{"formula": "Sn2NbPbO6", "sg": "P4mm, No. 99", "case": "in the Sn2TiPbO6 lattice", "xc": "DFT-LDA", "density of electronic states g(E) within roughly 0.2 eV on either side of the Fermi level [states/eV per atom]": 0.183}
{"formula": "CrTa4NbC6", "sg": "P2/m, No. 10", "xc": "r2SCAN+rVV10", "E_f [eV/atom]": -0.61}
{"formula": "Ca2ScAg4Ge3", "sg": "P-4m2, No. 115", "case": "in the Ca2ScPd4Ge3 lattice", "xc": "DFT (r2SCAN)", "density of electronic states g(E) within roughly 0.2 eV on either side of the Fermi level [states/eV per atom]": 0.376, "Hill-averaged shear modulus GH [GPa]": 22.87, "Young's modulus (Voigt–Reuss–Hill average) [GPa]": 64.09, "c11 [GPa]": 145.3, "c12 [GPa]": 67.26, "c13 [GPa]": 101.8}
{"formula": "C6H8O4", "sg": "P1, No. 1", "case": "external pressure of 3 GPa", "xc": "r2SCAN+D3(BJ)", "remark": "doubtful: the cell's symmetry or starting geometry may have kept it from a lower structure", "unit-cell parameter a [Å]": 4.195, "lattice parameter b [Å]": 4.270, "lattice constant c [Å]": 7.810, "mass density [g/cc]": 1.756, "volume change [%]": -12.51, "experimental value": "C6H8O4 (P1): a = 4.558, b = 4.747, c = 8.15 Å (293 K, X-ray diffraction, on the paper's own axes)"}